Calculated properties

formula & space group & system & theory & result & observed \\
\hline
CrB-type NbB & Cmcm & - & LAK & longitudinal speed of sound 8.51 km/s; transverse speed of sound 5.27 km/s; Debye temperature 761 K & Debye temperature 566 K (calorimetric, traces of Nb3B2, low-temperature specific heat) \\
LuPd3 & Pm-3m & - & r²SCAN+rVV10 & volume 16.4 Å³ per atom & volume 16.43 Å³/atom (diffraction) \\
D022 Al$_{3}$Ta & I4/mmm, #139 & - & revPBE+D3 & formation energy -0.35 eV per atom & formation enthalpy -95.3 kJ/mol (298 K, Knudsen effusion mass spectrometry) \\
cubic V$_{4}$GaSe$_{8}$ & - & - & vdW-DF-cx & spin moment of V 1.15 μB & - \\
cubic InTiPd$_{2}$ & Fm$\bar{3}$m, #225 & - & MS2 & formation energy -0.61 eV per atom & - \\
LiCrGe2O6 & P21/c & - & PBEsol, at 300 K with vibrations, on the crystal relaxed again in that & volume 10.9 Å³ per atom & volume 10.79 Å³/atom (295 K, diffraction) \\
cubic TiBr$_{4}$ & Pa$\bar{3}$, #205 & - & PBE+D3 & calculated band gap 2.65 eV & - \\
cubic double perovskite WMgBa$_{2}$O$_{6}$ & - & - & HSEsol & calculated least direct gap 4.47 eV & - \\
spinel ZnCr2S4 & Fd-3m & - & MS2 & formation energy -0.99 eV per atom & - \\
tetragonal ThOS & P4/nmm, #129 & - & DFT-PBE & lattice constant a 3.980 Å; lattice constant c 6.796 Å & a = 3.95, c = 6.74 Å \\
ferroelectric Sn$_{2}$P$_{2}$S$_{6}$ & - & on the r2SCAN structure & G0W0@HSE06 & calculated band gap 3.42 eV & - \\
B2 NiAl & Pm-3m & - & DFT (LDA) & volume 11.4 Å³ per atom & volume 11.96 Å³/atom (diffraction) \\
rock-salt MnO & - & - & vdW-DF2 & spin moment of Mn 4.10 μB & ordered moment 4.7 μB (rock-salt, for Mn) \\
α-MnAs & P6$_{3}$/mmc, #194 & - & DFT-PBEsol & volume 14.7 Å³ per atom & MnAs (Pnma): volume 16.73 Å³/atom (diffraction) \\
monoclinic MnB$_{4}$ & P2$_{1}$/c, #14 & - & B3LYP & volume 7.3 Å³ per atom & MnB4 (C2/m): volume 7.33 Å³/atom (diffraction) \\
monazite-type VLaO$_{4}$ & - & on the r2SCAN structure & PBEsol-1/2 & calculated least direct gap 4.61 eV & - \\